MoN2Zr in P3m1, #156
functional: DFT (PBE)
theoretical Eg: 0.00 eV

AuCu3Sn4 in Pmma
functional: r2SCAN meta-GGA
V/N: 19.8 A^3/atom

BiGeSbTe4 in R3m, #160
functional: rev-vdW-DF2
V/N: 30.9 A^3/atom

La2MnO6Ru in Fm-3m, #225
functional: DFT (PBE)
magnetic moment: 0.40 μ_B/atom

ordered Sn0.25Si0.75 in Pm, #6
functional: DFT (PBEsol)
remark: without LO-TO splitting
highest optical phonon frequency at Γ: 487 cm^-1

PbFCl in P63/mmc
functional: HSE06 hybrid DFT
theoretical minimum direct band gap: 4.628 eV
experiment: PbFCl (P4/nmm): optical gap = 4.59 eV (single crystal, transmission edge)

Cd2Pb3Se5 in C2/m, #12, under biaxial strain of +1% in the (001) plane
functional: r2SCAN meta-GGA
ΔE vs. the undeformed cell: 1.550 meV per atom
half-trace of the in-plane stress tensor (compression negative): 1.016 GPa

HfS2, sheet
functional: DFT (PBE)
hole effective mass (harmonic mean over directions): 0.258 m0

ordered CuIn0.5Ga0.5Te2 in I-4, #82
functional: DFT-LDA
V/N: 27.8 A^3/atom

BeS3 in P-421m, #113
functional: HSE06@PBE
theoretical Eg: 2.73 eV

CGaGeNb in P3m1, #156
functional: PET-OMat-S (machine-learned potential)
V/N: 16.5 A^3/atom

C2GePb3 in C2221, #20
functional: MACE-MPA-0 (machine-learned potential)
compression modulus: 58 GPa